Calculated properties

| Crystal | Space group | Case | Functional | Result | experiment |
|---|---|---|---|---|---|
| VIn₂PO₈ | #38 | +3.6% equibiaxial strain in (001), other strain components zero | DFT-PBEsol | energy relative to the unstrained cell 21.77 meV/atom; mean in-plane stress, positive in tension 7.263 GPa | - |
| CuAg₃Co₂ | #10 | at 4.5 GPa | MACE-MPA-0 (machine-learned potential) | volume 14.4 Å³/atom | - |
| zinc-blende mercury selenide | #216 | (111) biaxial strain, ε = +2.4% | DFT-r2SCAN | energy relative to the unstrained cell 8.447 meV/atom; mean in-plane stress, positive in tension 1.905 GPa | - |
| Sn₂In₂Ag₂Au₃ | #44 | (100) biaxial strain, ε = -2.25% | DFT-PBE | density of states within about 0.2 eV of the Fermi level 0.363 states/eV per atom; energy relative to the unstrained cell 6.281 meV/atom; mean in-plane stress, positive in tension -1.915 GPa | - |
| cinnabar-type cadmium telluride | #152 | (0001) biaxial strain, ε = +1.5% | PBE+D3(BJ) | volume 30.9 Å³/atom | unstrained CdTe (F-43m): volume = 34.01 Å³/atom (diffraction) |
| GaIn₂P₃ | #20 | - | DFT (LDA) | mean electron mass 0.04 m_e | - |
| zinc germanium arsenide | #160 | - | rSCAN | calculated band gap 0.00 eV | ZnGeAs2 (chalcopyrite, I-42d): band gap = 1.15 eV (300 K) |
| Al₂Ga | #164 | - | DFT-PBE | lowest optical phonon at the zone centre (negative if imaginary) 61.58 cm⁻¹ | - |